Computed values

[DFT (PBE)] AlNbO4 (P-4m2), at 5 GPa: computed minimum direct energy gap = 2.240 eV
[PBE+D3(BJ)] tetragonal AuGaS₂ (P4/nmm, #129): formation enthalpy = -0.32 eV/atom
[r2SCAN+rVV10] orthorhombic AuSn₈Sb (C222, #21): mean density of states in a window of roughly ±0.2 eV centred on EF = 0.469 states/eV per atom
[DFT (PBEsol)] hexagonal LaCu₅ (P6/mmm, #191), at the lattice parameters of LaIr₅: average distance from each atom to its closest neighbor = 2.710 angstrom, average distance from the Cu site to its first coordination shell = 2.645 angstrom
[r2SCAN meta-GGA] orthorhombic K₂BiSbF₁₂ (Cmmm, #65), -1.5% axial strain in the [100] direction: computed minimum direct energy gap = 3.646 eV
[WC] WMoP2Br2 (P-6m2) (remark: doubtful: it includes the strain energy of another functional's geometry): formation enthalpy = -0.03 eV/atom
[r2SCAN+rVV10] hexagonal BP (P6̄m2, #187): B0 = 71 GPa [experiment: BP (diamond-like, F-43m): bulk modulus = 174 GPa]
[DFT (PBE)] tetragonal MnFe₂CoNi₈ (P4/mmm, #123), -1.5% axial strain in the [001] direction: ⟨ε⊥⟩ = 0.565 %
[SevenNet-0 (machine-learned potential)] monoclinic LaYSc₂O₆ (Cm, #8), +2% equibiaxial strain in (001): energy difference ΔE with respect to the unstrained lattice = 2.665 meV atom⁻¹, average of the two in-plane principal stresses (tension taken as positive) = 1.556 GPa
[WC] orthorhombic CaTiO₃, -0.5% axial strain in the [001] direction: computed minimum direct energy gap = 2.414 eV [experiment: unstrained CaTiO3 (orthorhombic perovskite, Pnma): smallest direct gap = 3.5 eV (Gamma-Gamma, approximate)]
[HSE06 hybrid DFT] hexagonal MoSSe (P6̄m2, #187), +0.8% equibiaxial strain in (0001): computed E_gap = 0.87 eV [experiment: MoSSe (P3m1): optical gap = 1.68 eV (film, 1 layer, photoluminescence)]
[DFT (PBEsol)] orthorhombic MgFeF₄ (Cmmm, #65), -0.75% axial strain in the [001] direction (remark: doubtful): lowest zone-centre optic mode frequency (negative when imaginary) = -56.05 cm⁻¹